Calculated properties

compound, symmetry, system, method, remark, result, experiment
(110) β-tin surface, "I41/amd, tetragonal", thickness t = 10.3 Å, SevenNet-0 (machine-learned potential), -, surface energy 0.38 J/m^2, "Sn (I41/amd): mean surface energy 0.685 J/m² (solid-vapour, at the melting point)"
(001) tetragonal tungsten disilicide surface, "I4/mmm, tetragonal", thickness t = 15.6 Å, GGA-PBEsol, -, WF 4.53 eV, WSi2 (I4/mmm): work function 4.7 eV (approximate mid-value of reported values)
InAl2GaPAs3, "Pm, monoclinic", -, PET-OMAD-S (machine-learned potential), -, V/N 23.4 A^3/atom, -
(110) ordered Sc0.8In0.2N surface, "I4/mmm, tetragonal", thickness t = 4.5 Å, PET-OMAD-S (machine-learned potential), -, surface energy 1.18 J/m^2, -
In2GaSe3, "P1, triclinic", -, LDA, -, electron band mass 0.07 m_e, -
ordered Ge0.5Si2.5N4, "Pm, monoclinic", "Al on the Si site (Al_Si) (site 4 of 5), x_Al = 20%", GGA-PBEsol, -, computed max. energy gap near EF 3.782 eV; computed electronic gap between occupied and empty levels 0.000 eV, -
(110) VCoSi surface, "F-43m, cubic", thickness t = 7.7 Å, GGA-PBE, -, surface energy 2.67 J/m^2, -
(010) In2GaPAs2 surface, "Cm, monoclinic", thickness t = 4.2 Å, GGA-PBEsol, -, surface energy 0.51 J/m^2, -
Cu2NiSn, "Pmn21, orthorhombic", -, GGA-PBEsol, -, lattice constant a 4.263 Å; unit-cell edge length b 4.611 Å; c-axis length 5.401 Å; D_calc 9.525 g/cm3; ⟨dNN⟩ 2.563 Å; smallest interatomic separation 2.530 Å, -
hexagonal Na3Sb, P63/mmc, "(10-10) surface, 4.6 Å film", LDA, -, electron affinity (EA) 2.60 eV, "Na3Sb (hexagonal, P63/mmc): electron affinity 2.5 eV (n-type)"
titanium dioxide(B), "C2/m, monoclinic", "(001) surface, thickness t = 6.3 Å", GGA-PBEsol, -, ionisation energy 7.10 eV, "TiO2 (P42/mnm): ionisation energy 7.36 eV (single crystal, (001) face, photoelectron spectroscopy)"
Li2HOI, Pnma, "(001) surface, 13.2 Å film", HSE06, -, ionisation energy 6.52 eV, -
(110) rock-salt scandium antimonide surface, -, thickness t = 10.2 Å, PET-OMat-S (machine-learned potential), -, surface energy 1.02 J/m^2, -
In3Al2As4Sb, "Cm, monoclinic", "neutral In vacancy (V_In) (site 2 of 3), cell size N_atoms = 30", GGA-PBEsol, -, computed electronic gap between occupied and empty levels 0.000 eV, -
Rh2O3(II)-type alumina, -, -, HSE06@PBE, -, computed E_gap 7.43 eV, "Al2O3 (sapphire, R-3c): band gap 9.0 eV (300 K)"
calcium hydride chloride (CaHCl), "P63/mmc, hexagonal", "(11-20) surface, thickness t = 3.8 Å", PBE+D3(BJ), doubtful: it includes the strain energy of another functional's geometry, surface energy 0.54 J/m^2, -
SnCN2H5IBr2, "Pm, monoclinic", -, LDA, doubtful: the cell and its end members may not have kept one structure, ΔE_mix vs. Amm2 SnCN2H5I3 and Amm2 SnCN2H5Br3 8.437 meV/atom, -
SnSi2, "I4/mmm, tetragonal", "neutral Sn vacancy (V_Sn), 27-atom supercell, Sn-rich conditions", GGA-PBEsol, -, E_f 0.97 eV, -
NbSSe, P3m1, "In substituting for Nb (site 1 of 4), 25% In", PBE+D3(BJ), "doubtful: the average over energy may be far from the value at the Fermi level itself, and can even change the other way", D(E) averaged from about 0.4 eV below to about 0.4 eV above EF 0.670 states/eV per atom, -
Al2Cu, "Cmcm, orthorhombic", -, GGA-PBEsol, -, D(E) averaged from about 0.4 eV below to about 0.4 eV above EF 0.340 states/eV per atom, -
GeSb2Se4, "R3m, rhombohedral", -, rev-vdW-DF2, doubtful: the gap is so narrow that the bands may be inverted, harmonic mean of the directional hole effective masses 0.161 m_e, -
MoVS2Te2, "P-6m2, hexagonal", -, PBE+D3(BJ), -, D(E) averaged from about 0.4 eV below to about 0.4 eV above EF 0.483 states/eV per atom; spin polarization near the Fermi level -19.09 %; max. atomic spin moment ms 0.656 Bohr magnetons, -
(001) Mn2Fe3 surface, "C2/m, monoclinic", thickness t = 13.3 Å, GGA-PBEsol, -, magnetic moment 1.88 Bohr magnetons per atom, -
RhPt, P4/mmm, "(101) surface, 20.3 Å film", GGA-PBE, -, surface energy 1.74 J/m^2, -
Bi3SbS6, -, nanosheet, PET-MAD-S 1.6 (machine-learned potential), -, highest Γ-point phonon frequency of the simulation cell 313.2 cm⁻¹; E_mix (reference: Sb2S3 and Bi2S3 sheets of the same type) 11.81 meV/atom, -
Ru3Al, "Fm-3m, cubic", "neutral Al vacancy (V_Al), cell size N_atoms = 32", LDA, -, average outward movement of the atoms coordinating the defect site -0.022 Å; largest displacement magnitude among host-lattice atoms 0.086 Å, -
CdHgSTe, "Pmm2, orthorhombic", -, PW91, -, bulk elastic modulus 41 GPa, -
NbW2MoS8, P3m1, "neutral Mo-on-W antisite (site 1 of 2), 36-atom cell", GFN1-xTB (tight binding), -, D(E) averaged from about 0.4 eV below to about 0.4 eV above EF 0.247 states/eV per atom, -
(11-20) Cd2AsBr surface, "P3m1, trigonal", thickness t = 4.2 Å, GGA-PBE, -, computed E_gap 1.17 eV, -
Zn2In2S5, P63mc, "sheet, 1 layer", PBE+D3(BJ), -, energy of cleavage 0.83 J/m^2, -
(010) In2GaAl2P5 surface, "Cm, monoclinic", thickness t = 6.0 Å, GGA-PBEsol, doubtful: it includes the strain energy of another functional's geometry, surface energy 0.89 J/m^2, -
(11-20) ordered Mg0.75Zn0.25O surface, "R-3m, rhombohedral", thickness t = 6.0 Å, PET-OMat-S (machine-learned potential), -, surface energy 1.86 J/m^2, -